Calculated properties

hexagonal diamond elemental silicon (space group P63/mmc, #194) by HSE06@PBE → calculated electronic band gap 0.98 eV; vs measured: band gap 1.2 eV (4-layer polytype, optical transmission)
SrAgP (space group P63/mmc, #194) by DFT-r2SCAN → calculated electronic band gap 0.57 eV